As measured, SnSe (Fm-3m) at ambient pressure has a volume of 27.27 Å³/atom (diffraction). Within rVV10, β-SnSe in Cmcm, orthorhombic (at 0.5 GPa) is found to have a volume per atom of 27.8 Å³/atom.
IrHgS4 in P2/m, monoclinic was studied in DFT (PBEsol), where its volume per atom equals 18.9 Å³/atom.
Within DFT (PBEsol), K3Cl2Br in P-3m1, trigonal is found to have a volume per atom of 32.0 Å³/atom.
NbMoCdC in P-3m1, trigonal was studied in PET-OMAD-S (machine-learned potential), where its volume per atom equals 14.8 Å³/atom.
Within HSE06 hybrid DFT, ScBi3Ru2O9 in C2/m is found to have a volume per atom of 13.1 Å³/atom.
Within DFT (PBEsol), BaSrBi4O12 in C2/m, monoclinic (-1.6% biaxial strain in the (001) plane) is found to have a volume per atom of 16.4 Å³/atom.
Li5RuO4 in C2/m, monoclinic was studied in DFT-LDA, where its volume per atom equals 9.7 Å³/atom.
UCoGe in P63/mmc, hexagonal was studied in MACE-MPA-0 (machine-learned potential), where its volume per atom equals 16.7 Å³/atom.
Within DFT-LDA, SrMgAuSi2 in I-4m2, tetragonal is found to have a volume per atom of 19.5 Å³/atom.
Within MACE-MPA-0 (machine-learned potential), La2Ni4GaSi3 in P-4m2, tetragonal is found to have a volume per atom of 16.6 Å³/atom.
Within DFT (PBEsol), Ta3NbO10 in Cm, monoclinic (at 8 GPa) is found to have a volume per atom of 12.5 Å³/atom.
Within r2SCAN meta-GGA, B2 IrAl in Pm-3m (-0.75% uniaxial strain along [001]) is found to have a volume per atom of 13.4 Å³/atom.
Experiment gives C10H6B2F4N4 (C2/m) at ambient pressure a volume of 11.02 Å³/atom (295 K, diffraction). C10H6B2F4N4 in C2/m, monoclinic (at 4 GPa) was studied in r²SCAN+D3(BJ), where its volume per atom equals 8.8 Å³/atom.
CoTi2Te4 in C2/m, monoclinic was studied in BEEF-vdW, where its volume per atom equals 22.8 Å³/atom.
TaNb3As2P2 in Cm, monoclinic (+1.5% biaxial strain in the (001) plane) was studied in r2SCAN meta-GGA, where its volume per atom equals 17.0 Å³/atom.
Within r2SCAN meta-GGA, Al2Co3 in R-3m is found to have a volume per atom of 11.7 Å³/atom.